Computed values

| formula | space group | method | volume per atom [Å3/atom] | experiment |
|---|---|---|---|---|
| trigonal Co3Ag3Cu3InPd2 | P3m1, No. 156 | MACE-MPA-0 (machine-learned potential) | 16.3 | - |
| orthorhombic TiMo2RuN2 | Imm2, No. 44 | PET-MAD-S 1.6 (machine-learned potential) | 11.7 | - |
| zinc-blende CdSe | F-43m | Stillinger-Weber (force field) | 27.7 | CdSe (P63mc): volume = 28.05 Å³/atom (diffraction) |
| triclinic ordered ZrSe1.25S0.75 | P1, No. 1 | PET-MAD-S 1.6 (machine-learned potential) | 22.8 | - |
| rhombohedral PbCSi6 | R3m, No. 160 | GGA-PBE | 19.5 | - |
| triclinic In2Ga3AlAs5P | P1, No. 1 | GGA-PBE | 25.0 | - |
| rhombohedral CaCdC2O6 | R-3, No. 148 | PBE+D3 | 12.2 | - |
| monoclinic Sr2MgB2S6 | C2/m, No. 12 | GGA-PBEsol | 20.5 | - |
| alpha-AgF2 | - | vdW-DF | 15.7 | volume = 13.59 Å³/atom (diffraction) |
| B3 MgO | - | PBEsol+U | 12.0 | MgO (Fm-3m): volume = 9.34 Å³/atom (diffraction) |
| tetragonal ordered K2.5Na0.5AuO | I4/mmm, No. 139 | GGA-PBE | 27.8 | - |
| α-cristobalite SiO2 | P41212 | MACE-MPA-0 (machine-learned potential) | 15.5 | volume = 14.27 Å³/atom (diffraction) |
| rhombohedral PbCdTe2 | R-3m, No. 166 | MACE-MPA-0 (machine-learned potential) | 31.9 | - |
| AgHF2 | R-3m | vdW-DF2 | 15.3 | - |
| monoclinic YSc2AlN4 | Cm, No. 8 | GGA-PBEsol | 11.4 | - |
| Ge4SOSeTe | Pm | rVV10 | 24.0 | - |
| Mg2SnGeN4 | Pc | PET-OMat-S (machine-learned potential) | 13.2 | - |
| rhombohedral TaNbCN | R3m, No. 160 | GGA-PBE | 11.1 | - |
| zinc-blende InSb | F-43m | SevenNet-l3i5 (machine-learned potential) | 36.7 | volume = 34.12 Å³/atom (diffraction) |
| MgZnSe2 | R3m | MACE-MPA-0 (machine-learned potential) | 25.5 | - |
| rock-salt NbC | Fm-3m | GGA-PBEsol | 11.0 | volume = 11.16 Å³/atom (diffraction) |
| triclinic In10Al2AsPSb10 | P1, No. 1 | GGA-PBE | 34.1 | - |
| rhombohedral ScBiGa2O6 | R3, No. 146 | WC | 11.5 | - |
| orthorhombic TaMo2 | Fmmm, No. 69 | MACE-MPA-0 (machine-learned potential) | 16.5 | - |
| fergusonite YTaO4 | C2/c, No. 15 | MACE-MPA-0+D3(BJ) (machine-learned potential) | 12.4 | YTaO4 (P2/c): volume = 12.25 Å³/atom (diffraction) |
| orthorhombic In3P2As | Imm2, No. 44 | PET-MAD-S 1.6+D3(BJ) (machine-learned potential) | 26.2 | - |
| monoclinic MgV2O6 | C2/m, No. 12 | CHGNet 0.3.0 (machine-learned potential) | 13.9 | - |
| monoclinic Sc2Al3GaN6 | Cm, No. 8 | GGA-PBEsol | 9.5 | - |
| tetragonal SnPbS2 | P4/mmm, No. 123 | r²SCAN | 25.7 | - |
| cubic ordered SnSe0.75S0.25 | Pm-3m, No. 221 | SevenNet-0 (machine-learned potential) | 27.1 | - |
| MnP-type PdGe | - | LDA | 15.6 | volume = 15.75 Å³/atom (diffraction) |
| HfNbCN | P4/mmm | vdW-DF-cx | 11.3 | - |